Simulation summary

1. kagome-staircase V2Ni3O8: rev-vdW-DF2 theoretical smallest valence-to-conduction band separation at the same k-point 0.90 eV; vs experiment: band gap = 2.35 eV (Kagome staircase, commensurate antiferromagnetic state, single crystal, 1.6 K, optical absorption)
2. YCsTe3O8 (space group R-3): r2SCAN+rVV10 atomization energy per atom 4.60 eV/atom
3. KCN (space group Pmmn): HSE06+D3 theoretical VBM–CBM gap 6.83 eV
4. Ni13Nd3B2 (space group P6/mmm): revTPSS cell length a 4.951 Å, c-axis lattice parameter 10.786 Å; vs experiment: a = 5.005, c = 10.904 Å (hexagonal, X-ray diffraction)
5. zinc blende HgSe: DFT-HSE06 elastic stiffness constant C33 62.6 GPa, elastic stiffness constant C44 24.3 GPa, elastic stiffness constant C66 24.3 GPa; vs experiment: C44 = 22.01 GPa (300 K, 10 MHz ultrasonic pulse-echo)
6. orthorhombic PbCsBr3, structure from r2SCAN with the rVV10 vdW correction: CAM-B3LYP theoretical smallest valence-to-conduction band separation at the same k-point 5.10 eV
7. chalcopyrite FeAgSe2: DFT-r2SCAN average volume per atom 24.0 Å³ per atom
8. delafossite CuAlO2 (space group R-3m): BLYP average volume per atom 10.5 Å³ per atom; vs experiment: volume = 10.04 Å³/atom (diffraction)
9. chalcopyrite CuGaSe2 (space group I-42d): DFT-PBE compressional wave velocity v_p 4.30 km s⁻¹, S-wave velocity V_S 2.32 km s⁻¹, Debye temperature (Θ_D) 270 K; vs experiment: Debye temperature = 275 K (chalcopyrite)
10. FeNdO3 (space group Pnma), geometry optimized at the r²SCAN+U level: B3LYP (remark: 4f levels left out) theoretical smallest valence-to-conduction band separation at the same k-point 3.55 eV; vs experiment: optical gap = 2.06 eV (orthorhombic)
11. CsOH (space group Cmc2_1): BEEF-vdW ΔH_f -1.31 eV/atom; vs experiment: CsOH (Cmcm): formation enthalpy = -416.2 kJ/mol (298.15 K)
12. LiBO2 (space group P2_1/c): rev-vdW-DF2 ΔH_f -2.50 eV/atom; vs experiment: formation enthalpy = -1032.2 kJ/mol (298.15 K)
13. MoAg2O4 (space group Fd-3m): optB88-vdW (remark: without LO-TO splitting) ω_max(Γ) 829 cm⁻¹; vs experiment: highest zone-centre phonon = 872 cm⁻¹ (powder, 295 K, micro-Raman)
14. brannerite-type V2MgO6: AM05 (remark: it relaxed far from the starting structure) cell length a 10.046 Å, lattice parameter b 3.482 Å, c-axis lattice parameter 6.996 Å, unit cell parameter beta 97.83 deg; vs experiment: a = 9.28, b = 3.501, c = 6.731 Å (powder, X-ray diffraction, on the paper's own axes)
15. Tl4Ta2S11 (space group P-1): revPBE (remark: it relaxed far from the starting structure) average volume per atom 34.1 Å³ per atom; vs experiment: volume = 25.74 Å³/atom (diffraction)
16. ceria (CeO2) (space group Fm-3m): optB88-vdW (remark: without LO-TO splitting) ω_max(Γ) 426 cm⁻¹; vs experiment: highest zone-centre phonon = 464 cm⁻¹ (cubic fluorite, ceramic, 300 K, Raman scattering)
17. cotunnite-type CaH2 (space group Pnma): r2SCAN+D4 ΔH_f -0.69 eV/atom; vs experiment: formation enthalpy = -45.1 kcal/mol (orthorhombic, C29 type)
18. Tl2O (space group R-3m): r2SCAN0 theoretical smallest valence-to-conduction band separation at the same k-point 2.01 eV
19. 2-MnP4 (space group P-1), on the r2SCAN structure: CAM-B3LYP theoretical smallest valence-to-conduction band separation at the same k-point 4.54 eV; vs experiment: MnP4 (monoclinic 8-layer (8L), C2/c): band gap = 0.28 eV (single crystal, thermal gap, twice the resistivity activation energy, resistivity vs temperature)
20. rock salt CdO: DFT-PBE average volume per atom 13.5 Å³ per atom; vs experiment: volume = 12.94 Å³/atom (diffraction)
21. CdCl2-type NiCl2: revPBE (remark: it relaxed far from the starting structure) ΔH_f -0.61 eV/atom; vs experiment: formation enthalpy = -315.8 kJ/mol, or -1.091 eV/atom (298 K)
22. Zn2Mo3O8 (space group P63mc): DFT-PBEsol theoretical smallest valence-to-conduction band separation at the same k-point 1.71 eV; vs experiment: smallest direct gap = 1.9 eV (single crystal, photoelectrochemical photocurrent spectrum)
23. rock salt CsH: DFT-HSE06 average volume per atom 32.6 Å³ per atom; vs experiment: volume = 32.40 Å³/atom (diffraction)
24. Zr5Ge3 (space group P6_3/mcm): revTPSS cell length a 8.031 Å, c-axis lattice parameter 5.570 Å; vs experiment: a = 8.049, c = 5.613 Å (hexagonal Mn5Si3-type, powder, XRD Rietveld refinement)